Calculations on Tl<sub>4</sub>Bi (P-3m1) with PET-OMat-S (machine-learned potential) yield a formation enthalpy of 0.0 eV/atom.
Calculations on Mg2Si (Fm-3m) (-1% uniaxial strain along [111]) with PBEsol yield a strain energy per atom of 0.745 meV per atom and an axial stress under uniaxial loading (tensile positive) of -1.122 GPa.
Calculations on Ba<sub>2</sub>CoIn (R3m) with PET-OMat-S (machine-learned potential) yield a volume per atom of 41 A^3/atom.
With HSE06, we obtain for Hf2ZrAl6 (P6/mmm) a DOS within ~0.2 eV of E<sub>F</sub> of 0.371 states/eV per atom.
With LDA, we obtain for ZrIrGa<sub>5</sub> (P4/mmm) a volume per atom of 16 A^3/atom.
With GW (G0W0 from HSE06), we obtain for YIn<sub>5</sub>Bi<sub>2</sub>O<sub>14</sub> (C2/m) a calculated energy gap of 1.9 eV.
Calculations on Na<sub>2</sub>ScO<sub>6</sub>Br (R-3) with MACE-MPA-0 (machine-learned potential) yield a shear modulus (VRH average) of 49.39 GPa, an isotropic Young's modulus in the Voigt–Reuss–Hill (VRH) scheme of 128.2 GPa, a C11 of 196.4 GPa, a C12 of 75.97 GPa, a C13 of 65.98 GPa and a C33 of 152.8 GPa.
With r2SCAN, we obtain for LaYSe<sub>4</sub> (C2/m) a Debye temperature from elastic constants of 215.4 K.
Calculations on Ba<sub>2</sub>AlBiO<sub>6</sub> (Fm-3m) with r2SCAN yield a compression modulus of 147 GPa.
With HSE06, we obtain for YFeSi<sub>2</sub> (C2/m) a volume per atom of 16 A^3/atom.
Calculations on Al2B2AsP3 (Pm) with r2SCAN yield a unit-cell edge length a of 5.830 Å, a b-axis lattice constant of 3.525 Å, a lattice parameter c of 6.364 Å, a density ρ of 3.091 g/cc, an average nearest-neighbor distance of 2.086 Å and a cell angle beta (conventional cell) of 90.17 deg.
Calculations on V<sub>4</sub>Ta (R-3m) with PBEsol yield a C33 of 250.5 GPa, a C44 of 58.43 GPa, a direction-averaged Drude plasma frequency of 6.095 eV, an ab-plane unscreened plasma frequency of 6.096 eV, a product of resistivity and electron mean free path, averaged over directions of 5.142 10⁻¹⁶ Ω m² and a (ρλ)_ab of 5.101 10⁻¹⁶ Ω m².
Calculations on BaCaRh2Ge2 (P4mm) with PBEsol yield a room-temperature resistivity of 58 uOhm cm.
Calculations on BaCa<sub>2</sub>I<sub>2</sub>Br<sub>4</sub> (C2) with r2SCAN+D4 yield an electron band mass of 0.84 m₀.
Calculations on titanium tritelluride (TiTe<sub>3</sub>) (P2<sub>1</sub>/m) (under 4 GPa) with rVV10 yield a volume per atom of 26 A^3/atom.
Calculations on Ag<sub>2</sub>Al<sub>2</sub>SSe<sub>3</sub> (C2) with HSE06 yield an average distance from Se to its 4 nearest neighbors of 2.537 Å.
Calculations on In<sub>2</sub>Al<sub>3</sub>P<sub>4</sub>Sb (R3m) with mBEEF (remark: doubtful: it includes the strain energy of another functional's geometry) yield a formation enthalpy of -0.4 eV/atom.
Calculations on MgLaAg<sub>2</sub> (Fm-3m) with PET-MAD-S 1.6 (machine-learned potential) yield a volume per atom of 24 A^3/atom.
Calculations on GaAl<sub>2</sub>InAs<sub>2</sub>PSb (Pm) with r2SCAN yield an average distance from Al to its 4 nearest neighbors of 2.516 Å and an average distance from In to its 4 nearest neighbors of 2.618 Å.
With PET-OMat-S (machine-learned potential), we obtain for Y4FeRuNi2 (No. 139) ((110) plane strained biaxially by -2.25%) a frequency of the lowest Γ-point optical mode (negative values denote imaginary frequencies) of 81.21 1/cm.
Calculations on aluminum diboride (AlB<sub>2</sub>) (P6/mmm) with LDA yield a volume per atom of 8 A^3/atom.
Calculations on ZrSnSe2Te2 (C2/m) with PET-MAD-S 1.6 (machine-learned potential) (remark: without LO-TO splitting) yield a top zone-centre optical mode of 227 1/cm.
Calculations on CsK5Bi2 (P3m1) with optB88-vdW (remark: doubtful) yield a DOS within ~0.2 eV of E<sub>F</sub> of 0.619 states/eV per atom.
With r2SCAN+D3(BJ), we obtain for Sr<sub>2</sub>TeI<sub>2</sub> (P-3m1) ((0001) biaxial strain, ε<sub>∥</sub> = +2%, ε<sub>⊥</sub> = 0) a strain energy per atom of 4.706 meV per atom and an average in-plane stress (σ<sub>xx</sub> + σ<sub>yy</sub>)/2 (tensile > 0) of 0.857 GPa.
With MEAM (force field), we obtain for Ca<sub>3</sub>Mg (P6<sub>3</sub>/mmc) an enthalpy of mixing ΔH<sub>mix</sub> with respect to pure P63/mmc magnesium and P63/mmc calcium of 36.50 meV per atom.
Calculations on Sr2PdH4 (I4/mmm) (on the lattice of Ba2PdH4) with LDA yield a calculated smallest direct gap of 1.227 eV.
With LDA, we obtain for Heusler FeCo2In (Fm-3m) a total magnetic moment per atom of 1.3 Bohr magnetons per atom.
Calculations on Mg4ZnS4Te (I-4) with HSE06 (remark: without LO-TO splitting) yield a top zone-centre optical mode of 340 1/cm.
Calculations on LaAgCuZn<sub>3</sub> (Amm2) with SG4 yield a DOS within ~0.4 eV of E<sub>F</sub> of 0.480 states/eV per atom.
With BLYP, we obtain for aluminum niobate (AlNbO<sub>4</sub>) (F-43m) a shear modulus (VRH average) of 20.44 GPa, an isotropic Young's modulus in the Voigt–Reuss–Hill (VRH) scheme of 56.92 GPa, a C11 of 105.6 GPa, a C12 of 79.33 GPa and a C44 of 27.49 GPa.
With BEEF-vdW, we obtain for Ba3In2O6 (I4/mmm) (-2% biaxial strain in the (110) plane) a calculated energy gap of 0.9 eV. In the lab, unstrained Ba3In2O6 (tetragonal, I4/mmm) shows a band gap of 2.8 eV (powder).
Calculations on Hf<sub>2</sub>MnRh (P4/mmm) with r2SCAN yield a density ρ of 13.21 g/cc, an average nearest-neighbor distance of 2.738 Å, a unit-cell edge length a of 3.183 Å, a lattice parameter c of 6.389 Å and a mean bond length between the Mn site and its 14 nearest neighbours of 2.917 Å.